Calculated properties

At the HSE06+D3 level, rhombohedral Bi4Te3Se3 (space group R3m) shows a calculated bandgap energy of 0.40 eV.
According to DD-RSH-CAM with spin-orbit coupling, Ga2TeSe2 (space group Cc) has a calculated bandgap energy of 1.47 eV.
At the DD-RSH-CAM with spin-orbit coupling level, orthorhombic Cs2HfO3 (space group Cmcm) shows a calculated bandgap energy of 7.14 eV.
At the DD-r2SCANH with spin-orbit coupling level, MgCdO2 (space group I-42d) shows a calculated bandgap energy of 3.71 eV.
According to HSE, trigonal AgAlS2 (space group P3m1) has a calculated bandgap energy of 2.85 eV. Experiment gives AgAlS2 (I-42d) a band gap of 3.19 eV (the energy of the direct band-edge exciton, at 300 K, by thermoreflectance spectroscopy, on a single crystal).
According to HSE, CsMgBr3 (space group P63/mmc) has a calculated bandgap energy of 5.47 eV.
At the HSE level, monoclinic Mg2Si5N8 (space group P21) shows a calculated bandgap energy of 3.88 eV.
At the HSE level, BaAu2As4 (space group Fddd) shows a calculated bandgap energy of 0.55 eV.
According to r2SCANh, monoclinic Ga24GeSi5O48 (space group P2/m) has a calculated bandgap energy of 4.35 eV.
At the HSE level, tetragonal Ca5Cu2N4 (space group P4/ncc) shows a calculated bandgap energy of 1.21 eV.
At the HSE level, wurtzite LiBr shows a calculated bandgap energy of 6.15 eV. In experiments on LiBr (rock salt, Fm-3m), the band gap is 7.6 eV (mostly low-temperature values).
According to r²SCAN, LiVO3 (space group P-1) has a calculated bandgap energy of 3.36 eV. In experiments on LiVO3 (C2/c), the band gap is 3.1 eV (powder, 295 K, diffuse reflectance).
At the GW (G₀W₀@r2SCAN) level, ZnTe (start: r²SCAN) shows a calculated bandgap energy of 2.65 eV. When it is measured, the band gap is 2.2 eV (cubic, 298 K).
At the r²SCAN level, AgCuAl2Se4 (space group I-4) shows a calculated bandgap energy of 1.49 eV.
At the HSE level, rhombohedral K4ZnP2 (space group R-3m) shows a calculated bandgap energy of 1.63 eV.
At the HSE level, HfP2S6 (space group Fdd2) shows a calculated bandgap energy of 3.34 eV.
At the HSE level, triclinic CuSc17Ir6O36 (space group P1) shows a calculated bandgap energy of 1.06 eV.
According to DD-r2SCANH with spin-orbit coupling, orthorhombic Cd2ZnSe3 (space group Imm2) has a calculated bandgap energy of 1.89 eV. Experiment gives Cd2ZnSe3 (alloy, P63mc) a band gap of 1.99 eV (295 K, photoluminescence).
According to r2SCANh, monoclinic NaCu11(PO4)4 (space group Cm) has a calculated bandgap energy of 1.77 eV.
According to HSEsol, orthorhombic BaSeF (space group Cmce) has a calculated bandgap energy of 1.91 eV.
According to r2SCANh, ZnBe15Te8S8 (space group C2) has a calculated bandgap energy of 3.11 eV.
At the r²SCAN level, monoclinic Na15Pt8InH16F64 (space group C2) shows a calculated bandgap energy of 1.18 eV.
At the HSE level, monoclinic Cu2Nb8O21 (space group C2/m) shows a calculated bandgap energy of 2.28 eV. Measurements on it find a band gap of 1.65 eV (powder, UV-vis diffuse reflectance).
At the HSE level, triclinic SiTe8S7O32 (space group P1) shows a calculated bandgap energy of 4.23 eV.